Simulation summary

PET-OMat-S (machine-learned potential) gives a neutral Zn-on-Mg antisite (site 3 of 3) in trigonal Mg3Zn3S5Se [P3m1] (36-atom cell, chemical potentials of the pure elements) a formation energy of 1.23 eV.
PBE+D3(BJ) gives a neutral As vacancy in trigonal TiAsCl [P3m1] (27-atom simulation cell, +1% equibiaxial strain parallel to (0001)) a calculated gap between filled and empty levels of 0.065 eV.
HSE06 gives a (001) slab of GeO2 (≈9 Å thick, O → S substitution at the outermost O sites) a calculated band gap of 2.72 eV.
PET-OMAD-S (machine-learned potential) gives trigonal Ga4PN3 [P3m1] a formation energy of -0.38 eV/atom.
r2SCAN predicts that Sc substituting for Th in ThSi [Pnma] (1 in 16) has a lattice constant a of 7.949 Å, a lattice constant b of 4.107 Å, a lattice constant c of 5.895 Å, a mean distance from the doped site to its 7 nearest neighbours of 3.019 Å and a change in volume per atom of -1.379 %.
MACE-MPA-0 (machine-learned potential) predicts that a substitutional P impurity at the Se site in cubic NiAsSe [P213] (1 out of 8) has a substitution energy of 0.07 eV.
LDA predicts that a 2D form of orthorhombic Sn2SSe [Amm2] (1L nanosheet) has a calculated band gap of 1.07 eV.
r2SCAN predicts that C substituting for N in rock-salt ZrN [Fm-3m] (6.25% C) has a density of states within about 0.4 eV of the Fermi level of 0.310 states/eV per atom.
WC gives the (110) facet of tetragonal TiAu4 intermetallic [I4/m] (thickness t = 4.5 Å) a calculated band gap of 0.00 eV.
optB88-vdW predicts that the (100) surface of Hg4ZnTe5 [Imm2] (9.0 Å film) has a calculated smallest direct gap of 1.116 eV.
PBEsol predicts that a neutral B interstitial in hexagonal manganese boride (MnB2) [P6/mmm] (24 atoms per supercell) has a density of states within about 0.4 eV of the Fermi level of 0.370 states/eV per atom, a spin polarisation near the Fermi level of 4.30 %, a net spin moment of the cell of 0.990 μB and a largest spin moment on one atom of 1.902 μB.
PBE predicts that the (110) surface of WSiO4 [I41md] (4.3 Å film) has a calculated band gap of 0.66 eV.
HSE06@PBE predicts that the (101) surface of CdIn2Se4 [I-42m] (10.4 Å film) has a calculated band gap of 1.80 eV. As measured, bulk CdIn2Se4 (P-42m) has a band gap of 1.55 eV (photocurrent spectral response in a photoelectrochemical cell).
PBE predicts that a substitutional Cs impurity at the Ba site in rhombohedral BaTiO3 (-1.6% (0001) epitaxial strain, dopant fraction 1/7) has a substitution energy of 5.47 eV.
r²SCAN+D3(BJ) predicts that BiSbI6 [R3] has a calculated smallest direct gap of 2.412 eV.
PBEsol gives the (110) facet of tetragonal hafnium titanium nitride (HfTiN2) [P4/mmm] (thickness t = 6.6 Å) a density of states within about 0.2 eV of the Fermi level of 0.414 states/eV per atom.